crystal, space group, system, expt., method, compression modulus [GPa]
wurtzite InAs, "P63mc, hexagonal", -, InAs (F-43m): bulk modulus 57.9 GPa (from measured elastic constants), AM05, 54
In1 Mg2 Mn1, "Fm-3m, cubic", -, -, r2SCAN, 49
N3 Sc2 Y1, "Cmcm, orthorhombic", -, -, r2SCAN, 192
cubic PbHfO3, "Pm-3m, cubic", external pressure of 5 GPa, "PbHfO3 (orthorhombic perovskite, Pbam) at ambient pressure: bulk modulus 142 GPa", PBE, 187
Cd1 In4 Mg1 Te8, "F-43m, cubic", -, -, PET-OMAD-S (machine-learned potential), 42
Co1 Fe1 S2, "R-3m, rhombohedral", -, -, PET-OMat-S (machine-learned potential), 77
diamond cubic Si, -, -, "bulk modulus 97.83 GPa (single crystal, from single-crystal elastic constants)", PBE, 89
Al2 Ir1 Rh1, "P4/mmm, tetragonal", -, -, PET-OMat-S (machine-learned potential), 209
C1 Si4 Sn1, "Cm, monoclinic", -, -, MACE-MPA-0 (machine-learned potential), 71
C2 N4 Ta5 Ti1, "Cm, monoclinic", -, -, PET-OMat-S (machine-learned potential), 285
Ag1 Na1 Se1, "P4/nmm, tetragonal", -, -, PET-MAD-S 1.6 (machine-learned potential), 38
Al2 C4 W3 Zr3, "P3m1, trigonal", -, -, PET-OMat-S (machine-learned potential), 183
La5 O9 Sc1, "R3, rhombohedral", -, -, MACE-MPA-0 (machine-learned potential), 83
Ca2 O6 Ti1 Zr1, "P4/mmm, tetragonal", -, -, rigid-ion Morse (force field), 180
alpha-GeSe, "Pnma, orthorhombic", -, bulk modulus 37.9 GPa, rVV10, 28
In1 Mo3, "Fm-3m, cubic", -, -, PBEsol, 222